1. NaCl-type NaBr: SevenNet-l3i5 (machine-learned potential) mean atomic volume 27.5 Å³/atom; vs observed: volume 26.64 Å³/atom (diffraction)
2. CdSnS₂, ultrathin sheet: PBEsol (remark: doubtful) ionization potential 5.80 eV
3. NbMoIr6 (P-6m2): PBEsol mean atomic volume 14.4 Å³/atom
4. tetragonal TiCaO₃: CHGNet 0.3.0 (machine-learned potential) mean atomic volume 11.5 Å³/atom; vs observed: volume 11.76 Å³/atom (298 K, diffraction)
5. hexagonal WN (P6̄m2, #187), +1.6% biaxial strain in (0001), no Poisson relaxation: PBEsol (remark: doubtful) E(ε) − E(0) 13.46 meV atom⁻¹
6. rocksalt YTe: r2SCAN density of states within about 0.2 eV of the Fermi energy 0.569 states/eV per atom, Fermi-surface average of v_F 8.016 10⁵ m/s, ΔE (vs. P6̄m2 phase) -31.19 meV atom⁻¹
7. Ga2SeS (P63mc), +2% uniaxial strain along [1-100]: mBJ reciprocal of the direction-averaged inverse hole effective mass 0.468 m_e
8. tetragonal Si₂GeSn (P4̄m2, #115), (001) biaxial strain, ε = -2.4%: LDA (remark: without LO-TO splitting) maximum zone-center phonon frequency (no LO-TO splitting) 389 cm-1
9. rhombohedral HTaO₃ (R3̄, #148): PBE mean atomic volume 12.4 Å³/atom
10. rhombohedral Al₆Fe₃Ca₃Ba₂ (R3m, #160): PBE largest single-site spin moment (m_max) 2.010 μ_B
11. cubic ZnPd₂Ti (Fm3̄m, #225): PBEsol wavenumber of the lowest-lying optical phonon at the Brillouin zone centre (negative if imaginary) 114.9 cm-1
12. In4Al2Sb3As3 (Pmm2): PBEsol mass density 5.186 g/cc, average nearest-neighbor distance ⟨d_NN⟩ 2.633 Å, lattice parameter a 4.354 Å, b lattice parameter 4.389 Å, c-axis length 18.49 Å, average of the 4 shortest interatomic distances from the Sb site 2.741 Å
13. orthorhombic SnTi₂SrBa₂O₉ (Cmmm, #65): MACE-MPA-0 (machine-learned potential) mean atomic volume 13.3 Å³/atom
14. orthorhombic Al₄P₃As (Amm2, #38): PBE electron band mass 0.31 m_e
15. rhombohedral PtFe₃Li₃O₈ (R3̄m, #166): HSE06 (remark: not the ground state) calculated band gap E_g 2.44 eV
16. hexagonal Ga₃N₂P (P6₃mc, #186): AM05 density of states within about 0.4 eV of the Fermi energy 0.064 states/eV per atom
17. face-centered cubic Pd: PW91 mean atomic volume 15.3 Å³/atom; vs observed: volume 14.75 Å³/atom (diffraction)
18. GaB4P5 (Cm), +1.2% biaxial strain in the (001) plane: PBEsol longest P–X distance (X = first-shell neighbor) 2.035 Å, ε_zz (z normal to the (001) plane) -0.511 %
19. rhombohedral Sb (R-3m), +2.4% biaxial strain in the (0001) plane: PBE+D3 E(ε) − E(0) 10.98 meV atom⁻¹, average of the two in-plane principal stresses (tension taken as positive) 2.267 GPa
20. orthorhombic ZrPbLi₂Se₄ (Pmm2, #25): PET-OMat-S (machine-learned potential) (remark: without LO-TO splitting) maximum zone-center phonon frequency (no LO-TO splitting) 262 cm-1
21. tetragonal TiSi₃O₈ (P4̄m2, #115), uniaxial strain ε = -1% along [001]: rigid-ion Morse (force field) E(ε) − E(0) 0.389 meV atom⁻¹, stress along the uniaxial loading direction (positive for tension) -0.661 GPa
22. FeAlNP (P3m1), on the lattice of FeAlNAs: PBE net spin moment 0.97 Bohr magnetons per atom
23. rhombohedral Co₄SiGe₃ (R3, #146), +3% biaxial strain in (0001), no Poisson relaxation: PBE average nearest-neighbor distance ⟨d_NN⟩ 2.350 Å, shortest Ge nearest-neighbour distance 2.398 Å, longest Ge–X distance (X = first-shell neighbor) 2.966 Å
24. tetragonal ZrOTe (P4̄m2, #115): BLYP (remark: doubtful) density of states within about 0.2 eV of the Fermi energy 0.221 states/eV per atom